Relaxed structures from a DFT study of I on Se's site in Sb2Se3 (Pnma)

They can include metastable forms and reference structures, such as a clean host or a free molecule. Learned potentials proposed many of the starting structures, and made any amorphous part.

A periodic cell (ISb24Se35, charge -1), relaxed in HSE06:
60
Lattice="0 0 -11.609 0 -11.9659 0 -12.0115 0 0" pbc="T T T"
Sb -4.33 -8.923 -11.194
Sb -4.342 -5 -11.158
Se -10.434 -1.028 -11.163
Se -10.472 -8.895 -11.138
Se -10.537 -5.04 -11.063
Sb -4.225 -0.972 -11.068
Sb -0.354 -11.567 -10.089
Se -6.66 -8.991 -10.102
Sb -0.221 -2.563 -10.109
Se -6.612 -1.004 -10.095
Se -6.668 -4.985 -10.044
Sb -11.665 -7.032 -9.878
Se -3.506 -10.953 -9.353
Se -3.497 -6.98 -9.368
Se -3.509 -2.987 -9.341
I -9.316 -10.976 -8.196
Se -9.541 -6.958 -8.085
Se -9.622 -2.967 -8.09
Sb -5.598 -6.949 -7.758
Sb -5.641 -2.968 -7.73
Sb -5.629 -10.946 -7.65
Se -0.63 -8.989 -7.192
Se -0.677 -4.977 -7.213
Se -0.602 -0.946 -7.109
Sb -10.227 -4.924 -6.455
Se -4.412 -8.931 -6.415
Se -4.457 -4.953 -6.418
Se -4.43 -0.979 -6.399
Sb -10.321 -8.731 -6.159
Sb -10.218 -1.187 -6.223
Sb -1.693 -10.877 -5.354
Sb -1.702 -3.042 -5.413
Sb -1.719 -6.948 -5.341
Se -7.434 -10.996 -5.101
Se -7.498 -7.037 -5.129
Se -7.485 -3.02 -5.118
Se -11.332 -6.962 -4.327
Se -11.348 -2.979 -4.316
Se -11.388 -10.941 -4.179
Sb -6.316 -8.991 -3.732
Sb -6.389 -5.032 -3.731
Sb -6.336 -1.041 -3.745
Se -2.511 -1.005 -3.589
Se -2.47 -8.924 -3.5
Se -2.392 -4.974 -3.543
Sb -0.262 -0.92 -2.36
Se -8.488 -9.009 -2.217
Se -8.529 -5.013 -2.203
Se -8.484 -1.019 -2.202
Sb -0.254 -8.872 -1.961
Sb -0.244 -5.024 -1.821
Se -5.385 -3.028 -1.454
Se -5.377 -10.974 -1.438
Se -5.439 -6.973 -1.413
Se -1.553 -10.968 -0.803
Se -1.572 -2.969 -0.76
Se -1.569 -6.948 -0.609
Sb -7.715 -11.019 -0.352
Sb -7.901 -7.078 -0.386
Sb -7.732 -3.059 -0.395

A periodic cell (ISb24Se35, charge +1), relaxed in DD-RSH-CAM:
60
Lattice="0 0 -11.609 0 -11.9659 0 -12.0115 0 0" pbc="T T T"
Sb -4.263 -8.95 -11.158
Sb -4.274 -4.97 -11.169
Sb -4.263 -0.991 -11.165
Se -10.535 -1.07 -11.056
Se -10.528 -8.984 -11.034
Se -10.553 -5.021 -10.932
Se -6.608 -8.978 -10.092
Se -6.623 -4.983 -10.084
Se -6.608 -0.991 -10.1
Sb -11.843 -11.007 -9.989
Sb -11.721 -7.023 -9.592
Sb -11.716 -3.008 -9.595
Se -3.434 -10.961 -9.378
Se -3.465 -6.972 -9.367
Se -3.465 -2.982 -9.371
I -9.331 -10.988 -8.189
Se -9.55 -7.006 -8.042
Se -9.546 -2.991 -8.049
Sb -5.548 -10.939 -7.76
Sb -5.594 -6.95 -7.783
Sb -5.591 -2.962 -7.781
Se -0.616 -8.981 -7.256
Se -0.636 -4.985 -7.31
Se -0.612 -0.979 -7.255
Se -4.435 -8.927 -6.406
Se -4.469 -4.953 -6.41
Se -4.432 -0.981 -6.404
Sb -10.238 -5.001 -6.347
Sb -10.341 -8.84 -6.067
Sb -10.328 -1.154 -6.086
Sb -1.734 -10.941 -5.382
Sb -1.757 -6.959 -5.396
Sb -1.757 -2.963 -5.406
Se -7.5 -11 -5.155
Se -7.553 -7.023 -5.174
Se -7.559 -3.013 -5.172
Se -11.391 -10.967 -4.279
Se -11.368 -6.96 -4.345
Se -11.377 -3.004 -4.344
Sb -6.38 -9.007 -3.798
Sb -6.439 -5.016 -3.807
Sb -6.384 -1.025 -3.803
Se -2.482 -8.953 -3.576
Se -2.427 -4.973 -3.594
Se -2.489 -0.988 -3.587
Se -8.516 -8.977 -2.216
Se -8.551 -4.994 -2.197
Se -8.518 -1.008 -2.213
Sb -0.324 -8.897 -2.051
Sb -0.331 -1.023 -2.067
Sb -0.367 -4.956 -1.875
Se -5.373 -10.969 -1.498
Se -5.381 -6.968 -1.47
Se -5.378 -3.002 -1.467
Se -1.48 -10.935 -0.68
Se -1.56 -6.946 -0.645
Se -1.56 -2.958 -0.646
Sb -7.724 -10.985 -0.427
Sb -7.732 -6.991 -0.413
Sb -7.732 -3.011 -0.41

A periodic cell (ISb24Se35, charge -1), relaxed in DD-RSH-CAM with forces of up to 0.10 eV/Å left:
60
Lattice="0 0 -11.609 0 -11.9659 0 -12.0115 0 0" pbc="T T T"
Sb -4.319 -8.912 -11.199
Se -10.449 -1.025 -11.156
Se -10.443 -8.892 -11.148
Se -10.532 -5.032 -11.059
Sb -4.337 -4.988 -11.142
Sb -4.222 -0.968 -11.074
Sb -0.415 -11.593 -10.051
Se -6.669 -8.981 -10.123
Sb -0.137 -2.631 -10.051
Se -6.628 -1 -10.107
Se -6.68 -4.976 -10.043
Sb -11.653 -7.041 -9.87
Se -3.505 -10.945 -9.363
Se -3.501 -6.974 -9.374
Se -3.507 -2.981 -9.339
I -9.316 -10.976 -8.19
Se -9.529 -6.972 -8.075
Se -9.64 -2.973 -8.085
Sb -5.624 -6.936 -7.754
Sb -5.67 -2.958 -7.742
Sb -5.653 -10.931 -7.614
Se -0.639 -8.991 -7.188
Se -0.685 -4.991 -7.22
Se -0.605 -0.949 -7.111
Se -4.403 -8.914 -6.417
Sb -10.234 -4.951 -6.435
Se -4.466 -4.941 -6.43
Se -4.43 -0.967 -6.404
Sb -10.312 -8.775 -6.155
Sb -10.215 -1.198 -6.189
Sb -1.718 -6.964 -5.357
Sb -1.71 -3.04 -5.389
Sb -1.698 -10.895 -5.325
Se -7.406 -10.987 -5.123
Se -7.475 -7.037 -5.15
Se -7.484 -3.012 -5.146
Se -11.333 -6.963 -4.325
Se -11.342 -2.997 -4.31
Se -11.375 -10.943 -4.174
Sb -6.319 -1.044 -3.763
Sb -6.285 -8.974 -3.736
Sb -6.384 -5.025 -3.728
Se -2.503 -1.018 -3.571
Se -2.468 -8.925 -3.492
Se -2.401 -4.981 -3.539
Sb -0.267 -0.947 -2.263
Se -8.491 -9.002 -2.248
Se -8.553 -4.999 -2.231
Se -8.5 -1.003 -2.235
Sb -0.232 -8.877 -1.971
Sb -0.255 -5.021 -1.839
Se -5.373 -10.97 -1.473
Se -5.392 -3.016 -1.484
Se -5.443 -6.959 -1.446
Se -1.546 -10.972 -0.791
Se -1.552 -2.952 -0.721
Se -1.56 -6.946 -0.599
Sb -7.722 -11.001 -0.39
Sb -7.91 -7.075 -0.399
Sb -7.75 -3.032 -0.424
